cubic Laves phase GdPt2: calculated and measured properties

Lattice constant a: calculated: PBEsol 7.613 Å; HSE06 7.674 Å; HSEsol 7.608 Å; PBE 7.726 Å; r2SCAN+rVV10 7.643 Å; PBE0 7.678 Å; r2SCANh 7.664 Å; r2SCAN0 7.65 Å; r²SCAN 7.676 Å; HSE06+D3 7.552 Å; revPBE+D3 7.593 Å; LDA 7.559 Å; vdW-DF3-opt2 7.674 Å; optB88-vdW 7.726 Å | lab: 7.635 Å (MgCu2 type, X-ray diffraction); 7.637 Å (MgCu2 type)
Formation energy: calculated: B3LYP -1.227 eV/atom; revPBE -1.083 eV/atom; PET-OMat-S (machine-learned potential) -1.109 eV/atom; vdW-DF2 -1.113 eV/atom; r2SCAN, corrected for spin-orbit coupling -1.13 eV/atom; HSE06+D3 -1.215 eV/atom; PBE -1.093 eV/atom; PBEsol -1.108 eV/atom; LDA -1.126 eV/atom; AM05 -1.087 eV/atom; r2SCAN+rVV10 -1.142 eV/atom; r²SCAN -1.144 eV/atom; BEEF-vdW -1.067 eV/atom; HSE06 -1.164 eV/atom | lab: -299.9 kJ/mol, or -1.036 eV/atom (formation enthalpy, powder, direct synthesis calorimetry)
Net moment: calculated: r2SCANh 2.383 μB/atom; PBE 0 μB/atom; WC 0 μB/atom; PBEsol 0 μB/atom; r2SCAN+D4 2.38 μB/atom; LAK 2.407 μB/atom; LDA 0 μB/atom; r²SCAN 2.38 μB/atom; r2SCAN+D3 2.377 μB/atom; r2SCAN+rVV10 2.38 μB/atom; AM05 2.337 μB/atom; r2SCAN0 2.383 μB/atom | lab: 2.33 μB/atom (roughly, by magnetic measurements); 2.26 μB (saturation moment per atom)